Calculated properties

formula  space group  theory  result  expt.
Pb₇O₄(BO₃)Br₃  No. 15  DFT (PBEsol)  lattice constant a 16.129 Å; lattice constant b 8.910 Å; lattice constant c 21.271 Å; cell angle β 97.09 degrees  -
body-centered cubic Mo  -  BLYP  lattice constant a 3.202 Å  a = 3.15 Å (bcc, 298 K)
molybdenum germanide (Mo₅Ge₃)  No. 193  r2SCAN-L  lattice constant a 7.434 Å; lattice constant c 5.130 Å  -
Tb₄GaSbS₉  No. 41  B3LYP  lattice constant a 13.701 Å; lattice constant b 14.212 Å; lattice constant c 14.473 Å  a = 13.53, b = 13.85, c = 14.05 Å (293 K, diffraction, on the paper's own axes)